When rock-salt MgO is calculated with r²SCAN, the calculated band gap is 5.90 eV. Measurements on it find a band gap of 7.83 eV.

We ran HSE06@PBE on PbHfO3 (Pbam) (-0.5% uniaxial strain along [010]) and found that its calculated band gap is 3.77 eV. In the lab, unstrained PbHfO3 (perovskite, Pbam) shows a band gap of 3.4 eV (optical measurement).

When GaInO3 (C2/m) (at a pressure of 4 GPa) is calculated with HSE06@PBE, the calculated band gap is 3.23 eV. In experiments on GaInO3 (β-Ga2O3 type, C2/m) at ambient pressure, the band gap is 3.3 eV (approximate).

We ran HSE06@PBE on Zr2BiNaO6 (R3) (+2% (10-10) biaxial strain) and found that its calculated band gap is 4.72 eV.

When ordered Ge1.5Si1.5N4 (Pm) is calculated with HSE06, the calculated band gap is 4.89 eV.

We ran PBEsol on Y3CuS3TeSe (P-6) and found that its calculated band gap is 1.60 eV.

We ran HSE06 on AlLiS2 (P3m1) (+3% (0001) biaxial strain) and found that its calculated band gap is 2.41 eV.

We ran WC+SOC on an atomically thin sheet of GaSe and found that its calculated band gap is 1.89 eV.

We ran LAK on wurtzite CdSe (P63mc) and found that its calculated band gap is 1.27 eV. When it is measured, the band gap is 1.8 eV (hexagonal).

We ran vdW-DF-cx on SnPbSbCl (R3m) and found that its calculated band gap is 0.00 eV.

When ordered Sn0.5Ge0.5S (Cmc21) is calculated with LDA, the calculated band gap is 0.71 eV.

We ran optB88-vdW on ordered In0.5Al0.5N (P-6m2) and found that its calculated band gap is 0.78 eV. In experiments on In0.5Al0.5N (alloy, wurtzite, P63mc), the optical gap is 2.56 eV (film, sputtered on sapphire, degenerate n-type 10^20-10^21 cm-3, Burstein-Moss shifted).

When Al3As2Sb (P3m1) (-0.75% uniaxial strain along [1-100]) is calculated with LDA, the calculated band gap is 0.33 eV.

When GaIn3SbAs3 (R3m) (+1% (0001) biaxial strain) is calculated with revPBE, the calculated band gap is 0.00 eV.

When Mo3W2NbS6Se6 (P-62m) is calculated with GFN1-xTB (tight binding), the calculated band gap is 0.00 eV.

When ordered Hg0.5Zn0.5S (P3m1) is calculated with GW (G0W0 from PBE), the calculated band gap is 0.90 eV.

We ran LAK on Mo2VS3Se3 (P3m1) (using the NbMo2S3Se3 cell parameters) and found that its calculated band gap is 0.00 eV.

When Sn2CuAu (Imm2) (+1.5% (100) biaxial strain) is calculated with LDA, the calculated band gap is 0.00 eV.

When TaNb3P4 (Pmm2) (+1.2% biaxial strain in the (010) plane) is calculated with PBEsol, the calculated band gap is 0.00 eV.

When Co3Cu3W2 (Amm2) is calculated with WC, the calculated band gap is 0.00 eV.

We ran PBEsol on Tl4AsF (R-3m) (uniaxially strained by +1% along [11-20]) and found that its calculated band gap is 0.00 eV.

When ordered CdSe0.5Te0.5 (P-4m2) (-2.4% (001) biaxial strain) is calculated with GW (G0W0 from PBE), the calculated band gap is 1.02 eV.

We ran PBE on WNbS2Te2 (P3m1) (on the lattice of WVS2Te2) and found that its calculated band gap is 0.00 eV.

When orthorhombic RuZrP (uniaxially strained by +0.5% along [001]) is calculated with r²SCAN, the calculated band gap is 0.00 eV. As measured, unstrained RuZrP (C37, Pnma) has a band gap of 0 eV (a metal, no gap).